First-principles data

compound	space group	system	functional	result	experiment
trigonal Ba₂OSe	P3₁21	-	Meep, on r²SCAN+rVV10 with the gap of HSE06	193 nm extinction ratio as a wire-grid polarizer 31.4 dB; transmittance of the wire-grid polariser at a wavelength of 193 nm 28 %	-
monoclinic ScZr₄Os₅	C2/m	(310) facet	DFT-r2SCAN	γ_surf 2.79 J/m2	-
orthorhombic GdFeNi₂Cu₂	Cmmm	(131) facet	DFT-r2SCAN	work function Φ 4.00 eV	-
rhombohedral BiGaO₃	R3c	-	DFT-HSE06	theoretical direct band gap 4.57 eV; theoretical band gap including spin-orbit coupling 4.03 eV; D_calc 8.89 g/cm^3	-
hexagonal LiYSi	P6₃/mmc	(101̄2) facet	DFT-PBEsol	γ_surf 1.23 J/m2	-
tetragonal HgCdSn₂P₄	I4̄	temperature: 300	Boltzmann equation in PET-MAD, on a structure that the potential relaxed and DFT didn't	orientationally averaged κ_ph at T = 300 K from the BTE with MLIP force constants 5.83 W/(m·K); κ_ph at 300 K along the most thermally conductive direction, from the BTE using a machine learning potential (MLP) 5.92 W/(m·K); Boltzmann-transport lattice thermal conductivity κ_l along the poorest-conducting direction at 300 K from a machine-learned force field 5.65 W/(m·K); highest-to-lowest directional ratio of lattice thermal conductivity κ_l at 300 K obtained by solving the BTE with a machine learning potential (MLP) 1.05; average isotopically pure lattice thermal conductivity at 300 K (BTE, machine-learning potential) 5.96 W/(m·K); mean relative phonon linewidth at 300 K (BTE, machine-learning potential) 0.78 %	-
trigonal NdTiNbO₆	P3	-	the free ion's multiplets	effective magnetic moment of the free f ion at 300 K 3.7 μ_B	-
tetragonal Cd₂SnGeP₄	I4̄	-	Boltzmann equation in r²SCAN	r2SCAN BTE coherent share of κ_lat at 300 K 0.38 %; max/min LTC anisotropy at 300 K (DFT-r2SCAN + BTE) 1.08; lowest directional κ_L at 300 K (r2SCAN, phonon BTE) 12.96 W/(m·K); average phonon linewidth-to-frequency ratio at 300 K from the Boltzmann transport equation with r2SCAN 0.57 %; mean κ_lat at T = 300 K obtained by solving the phonon Boltzmann equation with r2SCAN force constants 13.63 W/(m·K)	-
orthorhombic Na₃Ag₂AuS₃	Cmcm	-	r²SCANh	theoretical direct band gap 2.99 eV; theoretical band gap including spin-orbit coupling 2.54 eV; D_calc 3.84 g/cm^3; formation energy ΔE_cp relative to the most competing phases 39 meV atom⁻¹	-
monoclinic Co4Al13	C2/m	-	DFT-r2SCAN	volume per atom 14.0 Å^3/atom	Co4Al13 (Pmn21): volume = 14.27 Å³/atom (diffraction)
hexagonal Ta₂CP	P6₃/mmc	-	DFT-r2SCAN	bulk modulus K 252 GPa	-
monoclinic copper(I) iodide	C2/m	-	DFT-HSE06	theoretical direct band gap 1.08 eV	CuI (F-43m): band gap = 3.0 eV
monoclinic In₂TiS₅	C2/m	(151) facet	r²SCAN+rVV10	γ_surf 0.47 J/m2	-
NF3	Pnma	(010) surface	r²SCAN+rVV10	γ_surf 0.09 J/m2	-
trigonal zirconium tungstate	-	-	DFT-r2SCAN	formation energy from the elements -2.65 eV per atom	-
tetragonal niobium-germanium	P4₂/n	-	DFT-r2SCAN	net magnetic moment μ 0.00 μB per atom	-